Calculations on B2 MnPd (Pm-3m) (+1.8% shear strain between [110] and [001]) with PBEsol+SOC (remark: not the ground state) yield a DOS near E_F (about ±0.2 eV) of 0.579 states/eV per atom, a maximum local spin moment of 3.915 μ_B and a maximum absolute site-resolved orbital moment m_orb of 0.027 μ_B. In experiments on unstrained MnPd (P4/mmm), the ordered moment is 4.4 μB (for Mn, neutron diffraction). Calculations on L12 Ni3Al ((110) plane strained biaxially by +2.4%) with HSE06 yield a DOS near E_F (about ±0.2 eV) of 0.236 states/eV per atom, a spin polarization near the Fermi level of 19.72 %, a maximum local spin moment of 0.557 μ_B, an energy difference ΔE with respect to the unstrained lattice of 14.04 meV per atom and a mean in-plane normal stress in the tension-positive convention of 8.091 GPa. As measured, unstrained Ni3Al (cubic Cu3Au type (L1_2), Pm-3m) has an ordered moment of 0.075 μB (for Ni, magnetisation). Calculations on LaPdGeC (P4/nmm) with optPBE-vdW yield a DOS near E_F (about ±0.2 eV) of 0.404 states/eV per atom. Calculations on MoRu7 (P-6m2) with PBEsol yield a DOS near E_F (about ±0.2 eV) of 0.861 states/eV per atom, an isotropic shear modulus μ (Hill approximation) of 193.0 GPa, a Young's modulus E in the Hill approximation of 485.8 GPa, a single-crystal elastic constant C11 of 587.4 GPa, a single-crystal elastic constant C12 of 216.5 GPa and a single-crystal elastic constant C13 of 186.2 GPa. Calculations on SrLaAu2P2 (P-3m1) (-1.2% uniaxial strain along [11-20]) with PBEsol yield a DOS near E_F (about ±0.2 eV) of 0.367 states/eV per atom, an energy difference ΔE with respect to the unstrained lattice of 1.421 meV per atom and a uniaxial stress (+ tensile, − compressive) of -1.704 GPa. With HSE06, we obtain for ordered Sn0.375Si0.125Ge0.5 (Cm) (1.5 GPa) a DOS near E_F (about ±0.2 eV) of 0.035 states/eV per atom. Calculations on Ti7InN2 (Fm-3m) with WC yield a DOS near E_F (about ±0.2 eV) of 1.071 states/eV per atom. Calculations on Zr2CuHg (P4/mmm) with LDA yield a DOS near E_F (about ±0.2 eV) of 0.952 states/eV per atom and a ⟨v_F⟩ of 4.251 10⁵ m/s. With r2SCAN+SOC, we obtain for CsAgAlF6 (C2) a DOS near E_F (about ±0.2 eV) of 0.613 states/eV per atom. Calculations on La2InCuSi2 (P-6m2) (cell parameters taken from La2AgCuSi2) with r²SCAN yield a DOS near E_F (about ±0.2 eV) of 0.671 states/eV per atom, an unscreened plasma energy averaged over polarisation directions of 2.805 eV, a ħω_p,ab of 3.146 eV, a product of resistivity and electron mean free path, averaged over directions of 19.51 10⁻¹⁶ Ω m² and a ρλ figure of merit for basal-plane transport of 16.29 10⁻¹⁶ Ω m². With vdW-DF2, we obtain for MoAs2 (C2/m) (20 GPa) a DOS near E_F (about ±0.2 eV) of 0.294 states/eV per atom. Calculations on RuCuAl (P-3m1) with r2SCAN-L yield a DOS near E_F (about ±0.2 eV) of 0.610 states/eV per atom. With vdW-DF3-opt1, we obtain for Ta4Ga2CN (P-3m1) (cell parameters taken from Ta4Al2CN) a DOS near E_F (about ±0.2 eV) of 0.321 states/eV per atom. With r²SCAN, we obtain for Ru5Ni (P-6m2) a DOS near E_F (about ±0.2 eV) of 0.927 states/eV per atom, an unscreened plasma energy averaged over polarisation directions of 7.180 eV, a ħω_p,ab of 7.642 eV, a Drude plasma frequency for light polarized along c of 6.153 eV, a product of resistivity and electron mean free path, averaged over directions of 5.500 10⁻¹⁶ Ω m² and a ρλ figure of merit for basal-plane transport of 4.978 10⁻¹⁶ Ω m². Calculations on HfZrVN2 (R3m) (on the lattice of HfZrNbN2) with MS0 yield a DOS near E_F (about ±0.2 eV) of 0.500 states/eV per atom. Calculations on TaPd6In (P4/mmm) with PBEsol yield a DOS near E_F (about ±0.2 eV) of 0.122 states/eV per atom, an isotropic shear modulus μ (Hill approximation) of 89.50 GPa, a Young's modulus E in the Hill approximation of 233.4 GPa, a single-crystal elastic constant C11 of 292.4 GPa, a single-crystal elastic constant C12 of 157.1 GPa and a single-crystal elastic constant C13 of 152.3 GPa.